Computed values

crystal; space group; system; method; remark; result; experiment
In2Ga2P3As; Amm2; -; HSE; -; "calculated largest E_g near the Fermi energy 1.397 eV; calculated ε(lowest unoccupied) − ε(highest occupied) 1.397 eV"; -
Cd2Zn4STe5; P1, No. 1; -; HSE; -; "calculated largest E_g near the Fermi energy 1.815 eV; calculated ε(lowest unoccupied) − ε(highest occupied) 1.815 eV"; -
YIn6GaN8; P-42m, No. 111; neutral point defect Li_i, cell size N_atoms = 32; GGA-PBEsol; -; "calculated largest E_g near the Fermi energy 0.403 eV; calculated ε(lowest unoccupied) − ε(highest occupied) 0.000 eV"; -
In2GaAlSb4; Pm, No. 6; neutral point defect Va_Al (site 1 of 2), cell size N_atoms = 32; HSE; -; "calculated largest E_g near the Fermi energy 0.413 eV; calculated ε(lowest unoccupied) − ε(highest occupied) 0.000 eV"; -
ZnAl2GeN4; I-42m, No. 121; point defect P_N, on 1 of 20 sublattice sites; DD-PBE0+SOC; -; "calculated largest E_g near the Fermi energy 3.669 eV; calculated ε(lowest unoccupied) − ε(highest occupied) 3.669 eV"; -
monazite-type CaSO4; -; -; revTPSS; -; "calculated largest E_g near the Fermi energy 6.447 eV; calculated ε(lowest unoccupied) − ε(highest occupied) 6.447 eV"; -
delafossite CuAlO2; R-3m, No. 166; -; DD-RSH-CAM; -; "calculated largest E_g near the Fermi energy 4.462 eV; calculated ε(lowest unoccupied) − ε(highest occupied) 4.462 eV"; -
SrSnO3; R-3c, No. 167; point defect Sb_Sn, on 1 of 8 sublattice sites; GGA-PBEsol; -; "calculated largest E_g near the Fermi energy 1.625 eV; calculated ε(lowest unoccupied) − ε(highest occupied) 0.000 eV"; undoped SrSnO3 (Pnma): band gap 3.9 eV (powder, 295 K, UV-Vis-NIR reflectance)
CsMnO6At; P312, No. 149; -; HSEsol; doubtful; calculated largest E_g near the Fermi energy 1.972 eV; -
Mg2Pb2SnS5; R3m, No. 160; point defect I_S (site 1 of 5), on 1 of 15 sublattice sites; mBEEF; -; "calculated largest E_g near the Fermi energy 0.385 eV; calculated ε(lowest unoccupied) − ε(highest occupied) 0.000 eV"; -
BaCuAs; P213, No. 198; point defect La_Ba, on 1 of 16 sublattice sites; HSE; -; "calculated largest E_g near the Fermi energy 1.093 eV; calculated ε(lowest unoccupied) − ε(highest occupied) 0.000 eV"; -
GdNbO4; C2/c; V substituting for Nb, 1 in 4; optPBE-vdW; -; "calculated largest E_g near the Fermi energy 2.935 eV; calculated ε(lowest unoccupied) − ε(highest occupied) 2.935 eV"; undoped GdNbO4 (monoclinic fergusonite, C2/c): band gap 4.93 eV (powder, UV-vis diffuse reflectance)
Lu2GeSiO7; Cm, No. 8; -; PBEsol+D3; -; "calculated largest E_g near the Fermi energy 4.231 eV; calculated ε(lowest unoccupied) − ε(highest occupied) 4.231 eV"; -
ordered Hg0.25Zn0.75Te; R3m, No. 160; -; HSE; -; "calculated largest E_g near the Fermi energy 1.212 eV; calculated ε(lowest unoccupied) − ε(highest occupied) 1.212 eV"; -
CdZnSeTe; R3m; P substituting for Se, 14.3% P; HSE; -; "calculated largest E_g near the Fermi energy 0.917 eV; calculated ε(lowest unoccupied) − ε(highest occupied) 0.000 eV"; -
HfSn2Pt2S10; P3m1, No. 156; neutral point defect S_Pt (site 2 of 2), cell size N_atoms = 45; r2SCAN+rVV10; -; "calculated largest E_g near the Fermi energy 0.403 eV; calculated ε(lowest unoccupied) − ε(highest occupied) 0.403 eV"; -
PbBPO5; P3121; neutral O vacancy (next to 1 P), 24-atom cell; HSE; -; "calculated largest E_g near the Fermi energy 4.598 eV; calculated ε(lowest unoccupied) − ε(highest occupied) 4.598 eV"; -
InWO4F; C2/m, No. 12; -; r2SCAN+D3(BJ)-ATM; -; "calculated largest E_g near the Fermi energy 4.993 eV; calculated ε(lowest unoccupied) − ε(highest occupied) 4.993 eV"; -
Ruddlesden–Popper Sr3Ti2O7; -; point defect Sn_Ti, on 1 of 8 sublattice sites; GW (G₀W₀@HSE06); -; "calculated largest E_g near the Fermi energy 3.926 eV; calculated ε(lowest unoccupied) − ε(highest occupied) 3.926 eV"; undoped Sr3Ti2O7 (I4/mmm): band gap 3.44 eV (powder, 295 K, diffuse reflectance)
ordered Sn0.125Ge0.25Si0.625; I-42m, No. 121; -; HSE; -; "calculated largest E_g near the Fermi energy 1.061 eV; calculated ε(lowest unoccupied) − ε(highest occupied) 1.061 eV"; -
hexagonal LiO; P63/mmc; Bi substituting for Li (site 2 of 2), 1 in 16; PBEsol+SOC; doubtful: the moment doesn't fit the electron count, so bands are partly filled on this k-mesh; "calculated largest E_g near the Fermi energy 1.017 eV; calculated ε(lowest unoccupied) − ε(highest occupied) 0.000 eV"; undoped LiO (P63/mmc): optical gap 3.0 eV (powder, 295 K, UV/Vis diffuse reflectance)
tetragonal PbTiO3; P4mm, No. 99; point defect Se_Ti, on 1 of 8 sublattice sites; PBE0; -; "calculated largest E_g near the Fermi energy 4.101 eV; calculated ε(lowest unoccupied) − ε(highest occupied) 4.101 eV"; -
α-NiMoO4; -; point defect Au_Mo (site 2 of 2), on 1 of 4 sublattice sites; HSE; -; "calculated largest E_g near the Fermi energy 0.819 eV; calculated ε(lowest unoccupied) − ε(highest occupied) 0.819 eV; net spin magnetic moment per cell 7 Bohr magnetons; largest local magnetic moment (spin contribution) 1.729 Bohr magnetons"; undoped NiMoO4 (C2/m): band gap 2.0 eV
Pb6S2Se3Te; P3m1, No. 156; neutral point defect Va_Pb (site 6 of 6), cell size N_atoms = 36; HSE; -; calculated largest E_g near the Fermi energy 0.999 eV; -